GLLB-SC gives SrSnS2 [Cm] a calculated smallest direct gap of 0.987 eV.

r2SCAN meta-GGA gives InGa3P2As2 [P-4m2] a calculated smallest direct gap of 1.109 eV.

WC gives Pb4 Se1 Te3 [Pmmm] a calculated smallest direct gap of 0.325 eV.

r2SCAN meta-GGA predicts that Ge2 N4 Sn1 [Imma] ((010) biaxial strain, ε = +1.5%) has a calculated smallest direct gap of 1.089 eV.

r2SCAN meta-GGA predicts that Al1 Ga2 P1 Sb2 [Imm2] has a calculated smallest direct gap of 0.601 eV.

HISS+SOC gives As2 Ga3 P1 [P3m1] a calculated smallest direct gap of 1.975 eV.

TASK gives S4 Sn1 Ti1 [P-3m1] ((0001) biaxial strain, ε = +0.75%) a calculated smallest direct gap of 0.998 eV.

GGA-PBEsol gives Mg2 O3 Zn1 [I4/mmm] a calculated smallest direct gap of 3.359 eV.

In the lab, LuVO4 (I41/amd) shows a band gap of 3.8 eV (single crystal). r2SCAN meta-GGA predicts that scheelite-type lutetium vanadate has a calculated smallest direct gap of 2.942 eV.

Measurements on In0.5Al0.5P (zincblende random alloy, F-43m) find a smallest direct gap of 2.6 eV (film, low-temperature optical absorption). r²SCANh predicts that Al1 In1 P2 [P-4m2] ((100) biaxial strain, ε = -3%) has a calculated smallest direct gap of 1.766 eV.

Measurements on ZnTe (P63mc) find a band gap of 2.3 eV (nanostructure, micro-photoluminescence of single nanowires at room temperature). r²SCAN0 predicts that hexagonal zinc telluride [P6_3mc] ([11-20] axis strained uniaxially by +0.75%) has a calculated smallest direct gap of 3.197 eV.

HSE06 hybrid DFT gives Si2 Sn1 [P3m1] ((0001) biaxial strain, ε = +1.2%) a calculated smallest direct gap of 0.594 eV.

GGA-PBEsol gives As1 Li2 Rb1 [R-3m] a calculated smallest direct gap of 0.347 eV.

HSE06+D3(BJ) gives Al4Se4BrClI2 [P1] (on the lattice of Al4Te4BrClI2) a calculated smallest direct gap of 2.797 eV.

PBEsol+D3 predicts that Be3 Se4 Zn1 [P-43m] ((110) biaxial strain, ε = +0.5%) has a calculated smallest direct gap of 2.746 eV.

HSE03 predicts that Mg2SSe [R-3m] has a calculated smallest direct gap of 3.477 eV.

HSE06+D3 gives In1 S3 Si1 [P-31m] ((0001) biaxial strain, ε = -1%) a calculated smallest direct gap of 3.098 eV, an E_strained − E_unstrained of 2.334 meV atom⁻¹ and an average of the two in-plane principal stresses (tension taken as positive) of -1.637 GPa.

In the lab, InSe (rhombohedral, R3m) shows a smallest direct gap of 1.35 eV. optB88-vdW predicts that indium(II) selenide [C2/m] (remark: doubtful: it relaxed to a cell whose proportions differ from the given one's by over 8%) has a calculated smallest direct gap of 1.049 eV.

Experiment gives AgAlS2 (I-42d) a band gap of 3.13 eV (single crystal, room-temperature gap). DFT-LDA gives chalcopyrite silver thioaluminate [I-42d] a calculated smallest direct gap of 2.025 eV.

DFT-LDA gives ScGa2N3 [Immm] a calculated smallest direct gap of 1.738 eV.

HSE06 hybrid DFT gives Be1 S6 Zn5 [P3m1] a calculated smallest direct gap of 3.631 eV and an orientationally averaged effective hole mass (harmonic average) of 0.512 m₀.

r2SCAN meta-GGA gives O5 S1 W2 [P4mm] a calculated smallest direct gap of 0.948 eV.

As measured, SiC (cubic, F-43m) has a smallest direct gap of 6.0 eV (300 K). DD-r²SCANH predicts that 2H-carborundum [P6_3mc] has a calculated smallest direct gap of 5.460 eV.

r²SCANh gives Ca2HfS4 [I4/mmm] a calculated smallest direct gap of 1.550 eV and a median ħω of optical transitions of 5.567 eV.

HSE06 hybrid DFT predicts that Al3BN4 [P-43m] (+1% biaxial strain in the (110) plane) has a calculated smallest direct gap of 4.510 eV.

GW (G0W0@r²SCAN) gives In3GaP2Sb2 [C2] a calculated smallest direct gap of 0.828 eV.

EV93 predicts that NaMgBN2 [I-4m2] has a calculated smallest direct gap of 3.360 eV.

DD-PBE0 predicts that Cd1 Hg1 Se4 Zn2 [P3m1] (+2.25% [11-20]/[1-100] shear strain) has a calculated smallest direct gap of 0.908 eV.

HSE06 hybrid DFT predicts that Sc2SSe2 [Immm] (at 2 GPa) has a calculated smallest direct gap of 1.829 eV.

In experiments on unstrained Cd4HgTe5 (alloy, F-43m), the band gap is 1.05 eV (300 K, optical transmission). HSE06 hybrid DFT predicts that Cd4HgTe5 [R3m] (+3% shear strain between [11-20] and [0001]) has a calculated smallest direct gap of 0.950 eV, an E_strained − E_unstrained of 1.295 meV atom⁻¹ and a shear stress of 0.392 GPa.

GGA-PBEsol predicts that Al1 Bi1 F6 [R-3] has a calculated smallest direct gap of 5.487 eV.

GGA-PBEsol predicts that Al1 Ga1 In1 Sb3 [Imm2] has a calculated smallest direct gap of 0.190 eV.